First-principles data

| crystal | symmetry | functional | mean atomic volume [Å³/atom] | experiment |
|---|---|---|---|---|
| MgCdSeTe | R3m | DFT-PBEsol | 30.2 | - |
| BiInTe3 | Cm | rVV10 | 34.4 | - |
| V3GaC | Cmcm | DFT-PBEsol | 11.8 | - |
| Ba2SrReO6 | C2/m | DFT-PBEsol | 15.4 | - |
| Hf2Mo3Si4 | P21/c | DFT-r2SCAN | 15.4 | - |
| ZrNbN | P4/nmm | DFT-PBEsol | 14.1 | - |
| AgIn5 | P4/mmm | DFT-r2SCAN | 24.4 | - |
| SrRhGa3 | I4mm | PET-MAD-S 1.6 (machine-learned potential) | 20.2 | - |
| AuCu3-type YbSn3 | - | DFT-r2SCAN | 25.6 | volume 25.68 Å³/atom (diffraction) |
| NbSn2S6 | P-31m | r²SCAN+D3(BJ) | 22.5 | - |
| Sr2CaNi9 | R3m | DFT-PBEsol | 14.6 | - |
| W2Pt2AgAu | Imma | PET-MAD-S 1.6 (machine-learned potential) | 16.2 | - |
| Cr3Si-type Nb3Al | - | DFT-PBEsol | 17.0 | - |
| Ir3Pt2Pd | P-1 | r²SCAN+rVV10 | 14.5 | - |
| SrTl2O2 | R-3m | SevenNet-0+D3(BJ) (machine-learned potential) | 21.2 | - |
| Y2SbTe | P4/mmm | DFT-PBEsol | 28.3 | - |